Computed values

crystal & space group & case & method & remark & result & experiment \\
\hline
trigonal C₂GePb₃ & P3m1 & - & PET-OMAD-S (machine-learned potential) & - & bulk modulus B 63 GPa & - \\
W3ZrN4 & P3m1 & - & PET-OMat-S (machine-learned potential) & - & volume per atom 12.7 A^3/atom & - \\
K2AgF4 & Cmmm & - & DFT-PBE & doubtful & density of states within about 0.4 eV of the Fermi energy 0.475 states/eV per atom & - \\
tetragonal Ba₂BiNbO₆ & P4/mmm & - & DFT-PBE & - & density of states within about 0.2 eV of the Fermi energy 0.110 states/eV per atom & - \\
lonsdaleite (C) & P63/mmc & - & DFT-PBEsol & - & volume per atom 5.7 A^3/atom & volume 5.66 Å³/atom (diffraction) \\
MgZn5S6 & P3m1 & - & BLYP+D3 & - & enthalpy of formation -1.16 eV atom⁻¹ & - \\
B3 aluminium phosphide & - & - & GW (G₀W₀@PBE) & - & calculated E_g 2.39 eV & band gap 2.52 eV (0 K, indirect) \\
trigonal IKMgNiO₆ & P312 & +3.6% (0001) biaxial strain & DFT-r2SCAN & - & electron band mass 0.67 m₀ & - \\
rhombohedral Al₆O₁₂Te & R-3 & - & DFT-PBEsol & doubtful & calculated minimum direct energy gap 3.417 eV & - \\
hexagonal tantalum digermanide & P6₂22 & - & PW91 & - & volume per atom 16.6 A^3/atom & volume 15.79 Å³/atom (diffraction) \\
orthorhombic NbSi₆Ta₂ & C222 & - & DFT-r2SCAN & - & enthalpy of formation -0.48 eV atom⁻¹ & - \\
tetragonal AlAuOSe & P4/nmm & - & DFT-PBEsol & - & density of states within about 0.2 eV of the Fermi energy 0.127 states/eV per atom & - \\
tetragonal Ba₂O₆RuSn & P4/mmm & uniaxial [100] strain of -2% & PW91 & - & calculated E_g 0.00 eV & - \\
rhombohedral CoMnS₂ & R-3m & uniaxial [0001] strain of +2% & TPSS & - & density of states within about 0.2 eV of the Fermi energy 0.574 states/eV per atom; average Fermi velocity 4.102 10⁵ m/s; spin polarization ratio near the Fermi energy -7.10 %; maximum spin magnetic moment on a single atom 3.958 Bohr magnetons & - \\
monoclinic NiPt₃Si₄ & Pm & +1% (001) biaxial strain & DFT-PBE & - & density of states within about 0.2 eV of the Fermi energy 0.270 states/eV per atom; E_strain 2.296 meV per atom; half-trace of the in-plane stress tensor (compression negative) 2.551 GPa & - \\
monoclinic CrS₄V & P2/m & -1.5% (001) biaxial strain & PBE+D3(BJ) & - & calculated E_g 0.00 eV & - \\
tetragonal Ba₂O₆SnTi & P4/mmm & -1.2% (001) biaxial strain & DFT-PBEsol & - & unit-cell parameter a 4.011 Å; length of lattice vector c 8.152 Å; volumetric mass density 6.803 g cm⁻³; average distance from each atom to its closest neighbor 2.156 Å; shortest O nearest-neighbour distance 1.965 Å; first-shell O bond distance (max.) 2.111 Å & - \\
tetragonal HfN₂Nb & P4/mmm & - & MACE-MPA-0 (machine-learned potential) & - & volume per atom 11.4 A^3/atom & - \\
CsNaMnH6 & F-43m & - & DFT-PBEsol & doubtful & frequency of the lowest Γ-point optical mode (negative values denote imaginary frequencies) -346.9 cm-1 & - \\
pyrite-type CdS2 & Pa-3 & +3% uniaxial strain along [111], other dimensions held & optB88-vdW & - & E_strain 5.568 meV per atom; uniaxial tensile stress (negative in compression) 2.680 GPa & - \\
LiPt2Sn & P63/mmc & -0.75% biaxial strain in the (0001) plane & DFT-PBE & - & E_strain 1.404 meV per atom; half-trace of the in-plane stress tensor (compression negative) -1.512 GPa & - \\
monoclinic Au₃Cu₂Pd₂Si₃ & P2/m & uniaxial [010] strain of -0.8% & DFT-PBEsol & - & volume per atom 15.2 A^3/atom & - \\
monoclinic Cu₃Pt & C2/m & -0.75% (100) biaxial strain & MACE-MPA-0 (machine-learned potential) & - & E_strain 1.395 meV per atom; half-trace of the in-plane stress tensor (compression negative) -2.326 GPa & - \\
orthorhombic TaW & Cmmm & under uniaxial strain of -4.5% in the [010] direction, other dimensions fixed & DFT-PBEsol & without LO-TO splitting & ω_max(Γ) 216 cm-1 & - \\
trigonal AlGa₂N₃ & P3m1 & ordered, space group P3m1, 33% unlike pairs & DFT-r2SCAN & - & enthalpy of formation -0.97 eV atom⁻¹ & - \\
PtS₄Sn & - & freestanding sheet & DFT-PBE & - & conduction band minimum below the vacuum level 4.86 eV & - \\
CoSb₂Se₄ & - & freestanding sheet & DFT-PBE & doubtful & spin polarization ratio near the Fermi energy 69.14 % & - \\
cubic Ba₂O₆RuZr & Fm-3m & - & WC & - & density of states within about 0.2 eV of the Fermi energy 0.270 states/eV per atom; spin polarization ratio near the Fermi energy -94.91 %; maximum spin magnetic moment on a single atom 1.329 Bohr magnetons & - \\
monoclinic GeO₈Ti₂Zr & Cm & - & DFT-PBE & - & hole conductivity effective mass (directional harmonic mean) 2.378 m₀ & - \\
SnSi2O6 & C222 & +2% uniaxial strain along [010] & HSE06@PBE & - & calculated E_g 5.12 eV & - \\
monoclinic Al₃InN₄ & Pm & constrained to the InGa₃N₄ lattice & DFT (LDA) & - & calculated minimum direct energy gap 1.678 eV & - \\
monoclinic NbO₈TaY₂ & C2 & uniaxial [010] strain of -1.5% & DFT-r2SCAN & - & volume per atom 12.2 A^3/atom & - \\